formula & space group & case & method & remark & result & expt. \\
\hline
VTiO4 & I-4m2, tetragonal & - & DFT (PBE) & - & maximum local spin moment 0.977 μB & - \\
beta-InSe & - & - & DFT-LDA & - & mean atomic volume 28 Å³/atom & - \\
WTa3O8 & Pmmm & - & DFT (PBE) & - & mean atomic volume 12 Å³/atom & - \\
InTiMgC & P-6m2, hexagonal & - & r2SCAN meta-GGA & - & mean atomic volume 16 Å³/atom & - \\
ordered Ta0.5Nb0.5P & P-6m2, hexagonal & at 16 gigapascals & DFT (PBE) & - & mean atomic volume 15 Å³/atom & - \\
FePt2Ni4 & R-3m & - & r2SCAN meta-GGA & doubtful: it includes the strain energy of another functional's geometry & formation energy from the elements 0.0 eV per atom & - \\
CrLi2RbO3 & Cmcm, orthorhombic & - & r2SCAN meta-GGA & - & net magnetic moment μ 0.4 Bohr magnetons per atom & - \\
ScYLa2Be4O10 & P1, triclinic & - & DFT (PBEsol) & - & lattice parameter along the a axis 5.116 Å; unit cell dimension b 5.185 Å; lattice parameter c 7.235 Å; theoretical density 5.264 g/cm³; mean nearest-neighbour (NN) spacing 1.753 Å; shortest O–neighbor distance in the first coordination shell 1.584 Å & - \\
CaNb2Se6 & P42/mnm & - & DFT (PBE) & - & theoretical density 4.744 g/cm³; mean nearest-neighbour (NN) spacing 2.550 Å; lattice parameter along the a axis 6.505 Å; lattice parameter c 11.58 Å; mean bond length between the Ca site and its 6 nearest neighbours 2.935 Å & - \\
ScB2N3 & Amm2 & - & rev-vdW-DF2 & - & hole eff. mass (directional harmonic avg.) 0.894 m0 & - \\
SnCa & Cmcm, orthorhombic & uniaxial [001] strain of +2% & WC & doubtful & ⟨vF⟩ 4.148 10⁵ m/s & - \\
Cd2HgS2Se & P3m1 & - & GLLB-SC & - & CBM effective mass 0.09 m0 & - \\
LaBiO3 & R3c, rhombohedral & - & DFT (PBEsol) & - & mean atomic volume 17 Å³/atom & - \\
SnZrS2Se2 & P3m1, trigonal & uniaxial [1-100] strain of +2% & LDA (VWN) & - & hole eff. mass (directional harmonic avg.) 0.497 m0 & - \\
delta-SnAu & - & (11-20) in-plane biaxial strain of -3% & DFT (PBEsol) & without LO-TO splitting & highest Γ-point phonon frequency 194 cm^-1 & - \\
C & Fd-3m & - & WC & - & B0 429 GPa & bulk modulus 442 GPa (diamond, ultrasonic measurement) \\
Cu2IrPt & R3m, rhombohedral & - & SevenNet-l3i5 (machine-learned potential) & - & Voigt–Reuss–Hill shear modulus 71.15 GPa; E_VRH 192.9 GPa; second-order elastic constant C11 387.2 GPa; second-order elastic constant C12 204.9 GPa; second-order elastic constant C13 127.6 GPa; second-order elastic constant C33 330.8 GPa & - \\
ZnBe2Br6 & C222, orthorhombic & - & SevenNet-l3i5 (machine-learned potential) & - & formation energy from the elements -1.0 eV per atom & - \\
Si5C3 & Pm & at 3 GPa & r2SCAN meta-GGA & - & longest Si bond length in the first coordination shell 2.744 Å; volume change -2.090 % & - \\
Cd2PbSeTe2 & Imm2, orthorhombic & - & SevenNet-0 (machine-learned potential) & - & Voigt–Reuss–Hill shear modulus 6.30 GPa; E_VRH 17.76 GPa; νH 0.410; longitudinal wave velocity of the polycrystalline aggregate 2.705 km s⁻¹; polycrystalline shear wave velocity 1.056 km s⁻¹; θD^el 106.4 K & - \\
Ga2La & P6/mmm, hexagonal & - & DFT (PBE) & doubtful & DOS within ~0.2 eV of EF 0.552 states/eV per atom; ⟨vF⟩ 4.583 10⁵ m/s & - \\
GeSi3 & R3m & - & HSE06@PBE & - & calculated Eg^dir 1.667 eV & - \\
CsCl & Pm-3m & -3% biaxial strain in the (110) plane & DFT (PBE) & - & mean atomic volume 36 Å³/atom & unstrained CsCl (Pm-3m): volume 34.84 Å³/atom (diffraction) \\
ordered Ga1.5Al0.5O3 & Cm, monoclinic & (010) in-plane biaxial strain of -1.5% & revPBE & doubtful & hole eff. mass (directional harmonic avg.) 0.878 m0 & - \\